| compound | symmetry | theory | result | experiment |
|---|---|---|---|---|
| Mo6Mn6P7 | #174 | r2SCAN | largest site-resolved magnetic moment 3.63 Bohr magnetons; μ0M 0.05 T; Fermi-level spin polarization magnitude 24 %; energy of the lowest non-ferromagnetic order relative to the ferromagnetic state -41 meV per magnetic atom | - |
| YbAl2O4Cl | #123 | r2SCAN | total magnetic moment per atom 0.00 μB/atom | - |
| HoIr3B | Pm-3m | PBE | formation energy per atom -0.66 eV/atom | - |
| Sr2ZnMoO6 | #87 | r2SCANh | calculated energy band gap 3.40 eV | band gap = 2.7 eV (powder, diffuse reflectance) |
| La4SbSe3 | #221 | PBE | total magnetic moment per atom 0.00 μB/atom | - |
| FeTiI4 | #164 | r2SCAN+U | cell volume per atom 35.5 Å³ per atom | - |
| ThB2C2 | #127 | r2SCAN | cell volume per atom 11.1 Å³ per atom | - |
| LuHfTaO6 | #8 | HSE06 | calculated smallest valence-to-conduction band separation at the same k-point 5.27 eV | - |
| CsLuZnO3 | #63 | r2SCAN+rVV10 | cell volume per atom 15.5 Å³ per atom | - |
| ZrNbMoB7 | R-3m | PBE | bulk modulus B0 271 GPa | - |
| Sr2FeRuO6 | P-1 | r2SCAN | mass density 5.77 g/cc; energy relative to the most stable decomposition products 53 meV/atom; E_coh 5.33 eV/atom | - |
| Y4Ir7Ga6 | #229 | PBE | cell volume per atom 17.6 Å³ per atom | - |